Computed values

Compound  Space group  Case  Theory  Remark  Result  lab value
Cd2MgZn5Te8  Cm  -  PET-OMat-S (machine-learned potential)  -  polycrystalline transverse sound velocity 1.846 km s⁻¹; Debye temperature Θ_D from the average sound velocity 193.9 K  -
tetragonal PtRh₂S₄  I4₁/amd  -  r²SCAN  -  density of states within about 0.4 eV of the Fermi energy 0.494 states/eV per atom  -
ordered W₀.₅Mo₀.₅S₂  -  vanadium incorporated on the Mo sublattice in a sheet, 1 out of 6  r2SCAN-L  -  work function 5.8 eV  -
tetragonal ordered W₀.₃₇₅Mo₀.₆₂₅  P4mm  Nb incorporated on the Mo sublattice (NbMo) (site 2 of 4), 1 out of 20  r2SCAN+rVV10  -  density of states within about 0.4 eV of the Fermi energy 0.512 states/eV per atom  -
orthorhombic HfTi₂B₄  Immm  Zr incorporated on the Ti sublattice (ZrTi), 1 out of 10  HSE06  -  density of states within about 0.4 eV of the Fermi energy 0.242 states/eV per atom  -
monoclinic NaLiH₂S₂  C2  I incorporated on the S sublattice (IS), 1 out of 8  HSE06  doubtful  theoretical widest gap in the density of states around E_F 2.300 eV; total spin magnetic moment of the cell 0.000 μ_B  -
tetragonal MgPt₂  I4₁/amd  neutral Pt antisite on the Mg site (PtMg), 24-atom host supercell  r²SCAN  -  average outward displacement of the defect's nearest neighbors -0.012 angstrom; maximum host-atom displacement 0.079 angstrom  -
tetragonal Ni₃Au  I4/mmm  Li incorporated on the Ni sublattice (LiNi) (site 1 of 2), 4.17% Li-doped  r²SCAN  doubtful: the k-mesh, or the interpolation on it, may be too coarse  total spin magnetic moment of the cell 14.43 μ_B  -
CuAlTe2  I-42d  Ti substituting for Cu, 1 in 8  LDA  doubtful: it includes the strain energy of another functional's geometry  substitution energy E_sub 1.4 eV  -
tetragonal FeNi₂  I4₁/amd  -  r²SCAN  -  total magnetic moment per atom 1.5 μB/atom  FeNi2 (alloy, Fm-3m): saturation moment per atom = 1.444 μB (2 K, SQUID)
orthorhombic Pd₄Ag  Immm  (001) facet, 20.8-Å-thick slab  HSE06  -  theoretical bandgap energy 0.0 eV  -
cubic HfIrCoIn  F4̄3m  (110) facet, 4.5-Å-thick slab  HSE06  doubtful  density of states within about 0.2 eV of the Fermi energy 0.399 states/eV per atom  -